Calculated properties

HfZr4C4P (I4/mmm) was studied in LDA, where its density of states within about 0.2 eV of the Fermi level equals 0.209 states/eV per atom.
Within r2SCAN+D3(BJ), C₁₂H₂₄MnN₆O₂S₄ (P2₁/c) (at 2 GPa) is found to have a volume of 9 Å³ per atom. Measurements on C12H24MnN6O2S4 (P21/c) at ambient pressure find a volume of 10.80 Å³/atom (200 K, diffraction).